Calculated properties

[HSE] Cs2HfCl6 (Fm-3m): calculated band-gap energy = 5.2 eV; vs experimental value: optical gap 5.6 eV (powder, photoluminescence excitation maximum of the intrinsic 375 nm emission)
[HSE] trigonal AgGaTe2 (P3m1, #156): calculated band-gap energy = 0.0 eV; vs experimental value: AgGaTe2 (chalcopyrite, I-42d): band gap 1.32 eV (298 K, direct)
[rSCAN] GaAl3N2As2 (Cmm2): calculated band-gap energy = 0.0 eV
[LDA] hexagonal MoN2 (P63/mmc, #194): calculated band-gap energy = 1.2 eV